DFT results

WC predicts that Ga3Co4Ge in No. 123 has a calculated bandgap of 0.00 eV.
HSE06 gives Zn4CdMgO6 in No. 143 a calculated min. direct gap of 2.562 eV.
PET-OMAD-S (machine-learned potential) gives wolframite-type gallium orthotantalate in No. 13 (+1% biaxial strain in the (010) plane) a mean atomic volume of 10.7 Å3/atom.
BEEF-vdW gives NiCdC2O6 in No. 148 a magnetic moment per atom of 0.20 Bohr magnetons per atom.
r2SCAN predicts that In4CsI5 in No. 166 has a mean atomic volume of 45.5 Å3/atom.
SevenNet-l3i5 (machine-learned potential) predicts that NbTiO4 in No. 119 has a mean atomic volume of 12.7 Å3/atom.
LDA predicts that ordered Al0.75Ga0.25O in No. 5 (remark: doubtful) has a m_e* of 0.92 m0.
r²SCAN+D3(BJ) predicts that AsSb in No. 186 has an average DOS within approximately ±0.2 eV of the Fermi level of 0.346 states/eV per atom, a ⟨v_F⟩ of 4.422 10⁵ m/s and a total-energy difference E − E_C2/m of 208.1 meV/atom.
optPBE-vdW gives Bi2CoO6 in No. 162 a ΔH_f of -0.88 eV/atom.
r2SCAN gives K4RbCsCl6 in No. 12 a m_e* of 0.45 m0.
MACE-MPA-0 (machine-learned potential) gives NiPt2AgAl4 in Pmmm (remark: doubtful: it relaxed to a cell whose proportions differ from the given one's by over 8%; without LO-TO splitting) a highest phonon wavenumber at q = 0 (without LO–TO splitting) of 358 cm⁻¹.
r2SCAN gives marcasite-type rhodium dinitride an average DOS within approximately ±0.2 eV of the Fermi level of 0.529 states/eV per atom.
OFR2 predicts that L12-ordered PtFe3 (+1% biaxial strain in the (111) plane, other dimensions held) has a magnetic moment per atom of 2.18 Bohr magnetons per atom. Measurements on unstrained Fe0.75Pt0.25 (Pm-3m) find a saturation moment per atom of 2.15 μB.
r²SCAN+D3(BJ) gives C10H12Cl2AgN4O2 in No. 2 (at 3 GPa) a mean atomic volume of 9.1 Å3/atom.
PBEsol predicts that Pt4GeSi in P4/mmm has a mean atomic volume of 15.9 Å3/atom.
PBEsol predicts that Cu6Pd2AuPt3 in No. 107 (remark: doubtful: the average over energy may be far from the value at the Fermi level itself, and can even change the other way) has an average DOS within approximately ±0.4 eV of the Fermi level of 0.813 states/eV per atom.
r2SCAN predicts that CuPdAsO in No. 129 (+0.75% biaxial strain in the (001) plane) has a mean atomic volume of 16.6 Å3/atom.
SOGGA gives In2AuSc3 in No. 123 a mean atomic volume of 20.6 Å3/atom.
r2SCAN gives AlPO2Se2 in No. 1 a shear sound speed (polycrystalline) of 2.405 km s⁻¹ and a Debye characteristic temperature from elastic data of 285.1 K.
MACE-MPA-0 (machine-learned potential) gives AgIn4 in R-3m a c44 of 6.93 GPa, a Poisson's ratio from the Hill-averaged bulk and shear moduli of 0.434, a longitudinal sound speed in the polycrystalline material of 2.376 km s⁻¹, a shear sound speed (polycrystalline) of 0.809 km s⁻¹ and a Debye characteristic temperature from elastic data of 93.68 K.
PBEsol predicts that PbPo in Fm-3m has a mean atomic volume of 35.5 Å3/atom. In the lab, it shows a volume of 35.77 Å³/atom (diffraction).
SevenNet-0 (machine-learned potential) predicts that Lu2BiO2 in I4/mmm has a mean atomic volume of 19.6 Å3/atom.
HSE03+SOC gives PbIn3Ru2 in No. 51 an average DOS within approximately ±0.4 eV of the Fermi level of 0.475 states/eV per atom.
r2SCAN gives Mg3Be2SSe4 in No. 119 a compression modulus of 63 GPa.
MACE-MPA-0 (machine-learned potential) gives ZrHfSeTe5 in No. 6 (remark: doubtful: it includes the strain energy of another functional's geometry) a ΔH_f of -0.74 eV/atom.
WC gives FeNbAs in No. 189 (remark: not the ground state) a magnetic moment per atom of 0.16 Bohr magnetons per atom.
LDA predicts that CrCsP2S7 in No. 5 has a magnetic moment per atom of 0.27 Bohr magnetons per atom.
mBEEF predicts that ZrVSi2O7 in C2 (spins alternating (010) planes) has a magnetic moment per atom of 0.00 Bohr magnetons per atom.
PBEsol predicts that A15 PtCr3 in No. 223 (at 10 GPa) has an average DOS within approximately ±0.2 eV of the Fermi level of 1.348 states/eV per atom.
r²SCAN+SOC gives D03 triiron silicide a magnetic moment per atom of 1.66 Bohr magnetons per atom. In experiments on it, the saturation moment per atom is 1.2 μB (DO3, extrapolated to 0 K).
DD-RSH-CAM predicts that NbOBr3 in Aem2 has a calculated min. direct gap of 4.086 eV.
HSE06 gives Pd2Si5GeP4 in No. 1 (-4.5% uniaxial strain along [010]) a mean atomic volume of 16.9 Å3/atom.